As measured, bulk LuNi2B2C (I4/mmm) has a band gap of 0 eV (a metal, no gap). According to DFT (PBEsol), LuNi2B2C(100) surface (I4/mmm) (6.8 Å thick layer) has a computed band gap of 0.00 eV.
At the HSE03 level, Al8AsP3Sb4 (R3m) shows a computed band gap of 0.89 eV.
According to HSEsol, NaCrSe2(11-20) surface (R-3m) (7.3 Å thick layer) has a computed band gap of 0.95 eV.
According to DFT (PBEsol), FeTeSe(100) surface (Pmn21) (3.8 Å thick layer) (remark: doubtful) has a computed band gap of 0.00 eV.
At the WC level, ordered W0.5Mo0.5Si2(100) surface (C2/m) (15.8 Å thick layer) shows a computed band gap of 0.00 eV.
According to DFT-LDA, TiNbO4(010) surface (Cmmm) (10.0 Å thick layer) has a computed band gap of 0.00 eV.
According to DFT (PBEsol), HfSnO4(100) surface (Cmmm) (6.8 Å thick layer) has a computed band gap of 1.80 eV.
According to DFT (r2SCAN), Li5In4(11-20) surface (P-3m1) (4.7 Å thick layer) has a computed band gap of 0.00 eV.
At the HSE06@PBE level, an isolated sheet of ordered W0.5Mo0.5O3 (Pmn21) (2 monolayers) shows a computed band gap of 2.89 eV.
In the lab, bulk Ag2Te (P21/c) shows a band gap of 0.01 eV (absorption derived from THz-to-UV reflectivity). At the DFT (PBE) level, monoclinic Ag2Te(010) surface (9.1 Å thick layer) shows a computed band gap of 0.59 eV.
According to hybrid DFT (HSE06), an isolated sheet of Bi3Sb3Se8S has a computed band gap of 1.14 eV.
At the vdW-DF-cx level, ZrTi2N3 (Immm) shows a computed band gap of 0.00 eV.
In the lab, bulk PbF2 (CaF2 type, Fm-3m) shows a band gap of 5.0 eV (approximate). At the DFT-LDA level, cubic PbF2(111) surface (6.8 Å thick layer) shows a computed band gap of 4.42 eV.
At the HSE06@PBE level, InAl2P2As(100) surface (Imm2) (8.0 Å thick layer) shows a computed band gap of 2.03 eV.
At the DFT (PBEsol) level, TiNbGe2Si2(100) surface (C2) (6.5 Å thick layer) shows a computed band gap of 0.00 eV.
At the HSEsol level, MgGeTi2O6 (R3) shows a computed band gap of 2.51 eV.